Calculated properties

In the lab, Bi2O3 (P-421c) shows a volume of 16.88 Å³/atom (diffraction). According to DFT (PBE), Bi$_2$O$_3$ (space group C2/c) has a V/N of 17.4 A^3/atom.

At the r2SCAN+rVV10 level, Cs$_2$KLiBr$_4$ (space group P2$_1$2$_1$2) shows a V/N of 35.5 A^3/atom.